{"compound": "purple gold (AuAl2)", "system": "element: Al", "method": "r²SCAN, harmonic", "root-mean-square displacement of Al along one axis at 298 K by r2SCAN [Å]": 0.085}
{"compound": "H4K4O", "space_group": "Fmm2, #42", "method": "rev-vdW-DF2", "density [g/cm³]": 1.64, "energy above competing phases [meV/atom]": 15}
{"compound": "Cl2HfO5", "space_group": "C2221, #20", "method": "r²SCAN", "formation energy [eV/atom]": -1.12}
{"compound": "Cu4PoRbS2", "space_group": "P4/mmm, #123", "method": "PBEsol", "resistivity at 300 K of a square wire 8 nm wide [μΩ cm]": 38.6}
{"compound": "CaLi", "space_group": "Pm-3m, #221", "method": "PBEsol", "density [g/cm³]": 1.28, "states at Fermi level [per eV per atom]": 0.93}
{"compound": "LaInH6", "space_group": "R-3", "system": "temperature: 300, bands: hse06, carriers: holes, doping: 19", "method": "perturbation theory (r²SCAN)", "electronic permittivity, as AMSET was given it": 6.9}
{"compound": "CoSn2Zn", "space_group": "P-3m1, #164", "method": "PBEsol", "volume [Å³/atom]": 18.4}
{"compound": "Cl6Ge2Sn", "space_group": "P-31m, #162", "method": "r²SCAN+rVV10", "formation energy [eV/atom]": -0.94}
{"compound": "magnesium germanium nitride", "space_group": "Pmc21, #26", "method": "r²SCAN", "net magnetic moment [μB/atom]": 0.00}
{"compound": "Au2Sr", "space_group": "P6/mmm, #191", "system": "wavelength: 633, thickness: 10", "method": "PBEsol, from the optical spectrum", "plasma energy of the free electrons [eV]": 5.26}
{"compound": "β-nickel hydroxide", "method": "r²SCAN", "net magnetic moment [μB/atom]": 0.00}
{"compound": "Th2BeAl2Ge", "space_group": "Imm2", "method": "r²SCAN", "formation energy [eV/atom]": -0.56}
{"compound": "LiSn", "space_group": "P4/mmm, #123", "method": "r²SCAN", "density [g/cm³]": 5.04, "energy above competing phases [meV/atom]": -17, "cohesive energy [eV/atom]": 2.74, "states at Fermi level [per eV per atom]": 0.30}
{"compound": "CsSrF3", "space_group": "I4/mcm", "method": "HSE06", "computed least direct gap [eV]": 8.59}
{"compound": "SrPd2P2", "space_group": "I4/mmm", "method": "r²SCAN", "net magnetic moment [μB/atom]": 0.00}
{"compound": "actinium oxybromide", "space_group": "P4/nmm, #129", "method": "r²SCAN+rVV10", "static dielectric constant": 12.5}
{"compound": "RhTi3", "space_group": "Pm-3n, #223", "method": "r²SCAN+rVV10", "volume [Å³/atom]": 15.6}
{"compound": "Cs2BiReO6", "space_group": "R3m", "method": "HSE06", "computed band gap [eV]": 3.85}
{"compound": "F4Hg2OTa", "space_group": "P-1, #2", "method": "r²SCAN+rVV10", "computed Kane energy of the transition across the least direct gap [eV]": 3.58}
{"compound": "NiSSe", "space_group": "P213, #198", "system": "double counting: following, kelvin: 600", "method": "PBEsol+DMFT at 600 K, paramagnetic", "paramagnet's gap by DMFT [eV]": 0.0, "mass enhancement by DMFT": 1.7, "electronic heat capacity coefficient γ by DMFT, per formula unit [mJ/(mol K²)]": 10.2, "paramagnet's largest lasting local moment along one axis by DMFT [μB]": 0.3, "largest instantaneous local moment along one axis by DMFT [μB]": 1.08}
{"compound": "1T-CCl2Sc2", "method": "r²SCAN+rVV10", "density [g/cm³]": 3.18, "cohesive energy [eV/atom]": 5.63}
{"compound": "Na6CdCl8", "space_group": "Fm-3m", "method": "r²SCAN, of the electrons alone, at long wavelengths", "refractive index": 1.580, "birefringence": 0.000}
{"compound": "Pt3CuAl8", "space_group": "I4/mmm", "method": "r²SCAN", "width of the clear window above the lowest plasmon [eV]": 0.00, "width of the hyperbolic range of photon energy [eV]": 0.00, "chroma C*": 35, "lightness L*": 92, "redness a*": -8, "yellowness b*": 34}
{"compound": "HgRb2Te2", "space_group": "C2/m, #12", "method": "r²SCAN+rVV10", "static dielectric constant": 7.0}
{"compound": "CuI6LiTh", "space_group": "R3, #146", "method": "r²SCAN+rVV10", "density-of-states mass of the holes [mₑ]": 5.22, "holes' distance to the next band at their edge [eV]": 0.01, "holes' least distance to the next band, among the states near their edge [eV]": 0.00, "mean hole mass within the layers [mₑ]": 1.51}
{"compound": "FMgNZn", "space_group": "Pmc21, #26", "method": "r²SCAN", "volume [Å³/atom]": 16.4}
{"compound": "Th2Pd3Ge4", "space_group": "Cmcm", "system": "element: Ge", "method": "r²SCAN", "field gradient Vzz at Ge [10²¹ V/m²]": 9.65, "asymmetry η of the gradient at Ge": 0.06, "quadrupole coupling of ⁷³Ge [MHz]": 45.72, "frequency of ⁷³Ge's highest NQR line [MHz]": 7.62}
{"compound": "AgCdPS4", "space_group": "I-4, #82", "method": "r²SCAN+rVV10", "hole mass in the heaviest direction [mₑ]": 1.151, "holes' distance to the next band at their edge [eV]": 0.31}
{"compound": "CuKSe3Zr", "space_group": "Cmcm, #63", "method": "HSE06", "computed band gap [eV]": 1.02, "expt.": "band gap = 0.9 eV (powder, diffuse reflectance)"}
{"compound": "CeHgN2", "space_group": "R-3m, #166", "system": "temperature: 300", "method": "Boltzmann equation in PET-OMat, on a structure that the potential relaxed and DFT didn't", "mean lattice thermal conductivity at 300 K by the Boltzmann equation in a learned potential [W/(m K)]": 14.57, "lattice thermal conductivity in its best direction at 300 K by the Boltzmann equation in a learned potential [W/(m K)]": 21.19, "lattice thermal conductivity in its worst direction at 300 K by the Boltzmann equation in a learned potential [W/(m K)]": 11.26, "ratio of the best direction's lattice thermal conductivity to the worst's at 300 K by the Boltzmann equation in a learned potential": 1.88, "mean lattice thermal conductivity with one isotope of each element at 300 K by the Boltzmann equation in a learned potential [W/(m K)]": 14.69, "mean width of the phonons, as a share of their frequency, at 300 K by the Boltzmann equation in a learned potential [%]": 2.8}
{"compound": "CaLi2Sn", "space_group": "Fm-3m, #225", "method": "HSE06", "volume [Å³/atom]": 20.7}
{"compound": "Ru2Ga2Al", "space_group": "I4/mmm", "method": "r²SCAN", "net magnetic moment [μB/atom]": 0.00}